Simulation summary

According to LAK, zircon-type DyVO4 has a cell length a of 7.158 angstrom and a lattice parameter c of 6.337 angstrom. When it is measured, a = 7.135, c = 6.288 Å (diffraction).
At the B3LYP level, inverse spinel NiFe2O4 (Imma) shows a magnetization M of 0.3 Bohr magnetons per atom. When NiFe2O4 (inverse spinel, Fd-3m) is measured, the saturation moment per atom is 0.329 μB (0 K).
According to rev-vdW-DF2, cubic vacancy-ordered double perovskite Rb2TeI6 has an atomic volume of 43 Å^3/atom.
At the PBE level, triclinic Pb2V2O5(SeO3)2 (P-1) shows an E_form of -1.6 eV atom⁻¹.
According to PBEsol, delafossite PdCrO2 has a c33 of 552 GPa, a c44 of 52.6 GPa and a c66 of 56.4 GPa.
According to OFR2, body-centered cubic V has an atomic volume of 13 Å^3/atom. When V (Im-3m) is measured, the volume is 13.85 Å³/atom (300 K, diffraction).
According to BEEF-vdW, T′-Nd2CuO4 has an E_form of -2.6 eV atom⁻¹.
According to r²SCAN+rVV10, cubic HgCr2S4 (Fd-3m) has a theoretical bandgap energy of 0.4 eV. Measurements on it find an optical gap of 1.4 eV (spinel, 298 K).